Formula; Space group; System; Theory; Remark; Average volume per atom [Å³ per atom]; experimental value
Nb₃Zn₂In; P4/mmm, tetragonal; -; PBEsol; -; 16.6; -
V₂Ru; P3̄m1, trigonal; -; HISS+SOC; -; 12.9; -
MgGeP2O8; C2/m; -; r2SCAN; -; 10.5; -
Nb₃Ir; Pm3̄n, cubic; under biaxial strain of +1% in the (001) plane; HSE06; -; 17.1; unstrained Nb3Ir (Pm-3n): volume 16.89 Å³/atom (diffraction)
rock-salt InAs; -; under biaxial strain of -2% in the (001) plane; GFN1-xTB (tight binding); -; 18.7; unstrained InAs (F-43m): volume 27.79 Å³/atom (diffraction)
TiCuAl₄; Cmmm, orthorhombic; -; SevenNet-l3i5 (machine-learned potential); -; 18.0; -
HgBr₃; C2, monoclinic; -; PET-OMat-S (machine-learned potential); -; 44.0; -
L12 Fe3Ga; Pm-3m; -; HSE06; -; 12.7; volume 12.67 Å³/atom (diffraction)
Y₂ZnSi₂; Immm, orthorhombic; -; PET-MAD-S 1.6 (machine-learned potential); -; 20.2; -
Ca₄BiSe₂I; I4/mmm, tetragonal; -; HSE06; -; 30.5; -
HfMo; Fd3̄m, cubic; -; SCAN+rVV10; -; 17.6; -
AgAlSe2; P3m1; -1.5% biaxial strain in the (0001) plane; PBEsol; -; 20.4; unstrained AgAlSe2 (I-42d): volume 23.83 Å³/atom (diffraction)
TiTaN; P4/mmm, tetragonal; -; LDA; -; 12.1; -
BaNiZnF₆; P312, trigonal; -; LDA+U; -; 14.5; -
TiAl₂; P2₁/m, monoclinic; -; PBEsol; doubtful: it relaxed to a cell whose proportions differ from the given one's by over 8%; 15.8; TiAl2 (Cmmm): volume 16.09 Å³/atom (diffraction)
KRb3Pd2O4; Cm; -; r2SCAN; -; 17.5; -
In₂AlGaPAs₃; Cm, monoclinic; -; HSE06; -; 24.9; -
ceria (CeO2); Fm-3m; -4.5% biaxial strain in the (110) plane; PBEsol; -; 12.6; unstrained CeO2 (Fm-3m): volume 13.18 Å³/atom (298 K, diffraction)
Ba₂CaSrNb₂O₉; P3̄m1, trigonal; -; MACE-MPA-0 (machine-learned potential); -; 16.0; -
GaAlN2; I-42d; -0.75% biaxial strain in the (001) plane; PBEsol; -; 10.9; -
Mg₂ZrAu₄Ge; P4/mmm, tetragonal; -; SevenNet-0 (machine-learned potential); -; 18.8; -
TaNb₃AsBi₃; Pmm2, orthorhombic; uniaxial strain ∥ [010]: -1.2%; HISS; -; 21.0; -
Cd₅HgSe₄Te₂; P3m1, trigonal; -; r2SCAN; -; 31.0; -
Ca₃Al; P6̄m2, hexagonal; -; r2SCAN+D3(BJ); -; 35.3; -